| crystal | symmetry | case | theory | result | observed |
|---|---|---|---|---|---|
| tetragonal SnMg₂SiN₄ | No. 121 | - | DFT-r2SCAN | formation enthalpy -0.86 eV per atom | - |
| rhombohedral Ti₈Al₂N₇ (0001) | No. 166 | - | DFT-r2SCAN | specific surface energy 1.19 J/m2 | - |
| triclinic NiCr₃Ru₄B₈O₂₄ | No. 2 | - | DFT-r2SCAN | formation enthalpy -2.06 eV per atom | - |
| IrSiTe | P21/c | - | r2SCAN+rVV10 | atomic volume 19.3 A^3/atom | - |
| TaW3B4 | Cm | (100) surface | DFT-r2SCAN | specific surface energy 2.79 J/m2 | - |
| Mg7Cu8CdP8 | P-4m2 | - | DFT-HSE06 | calculated band gap in the presence of spin-orbit coupling 1.23 eV | - |
| Sc4Hf3ZrFe16 | P-43m | - | DFT-r2SCAN | B_0 136 GPa | - |
| monoclinic zinc metavanadate (ZnV₂O₆) | No. 15 | - | r2SCAN+U+rVV10 | B_0 67 GPa | ZnV2O6 (monoclinic ambient phase, C2/m): bulk modulus = 129 GPa (300 K, high-pressure synchrotron powder XRD) |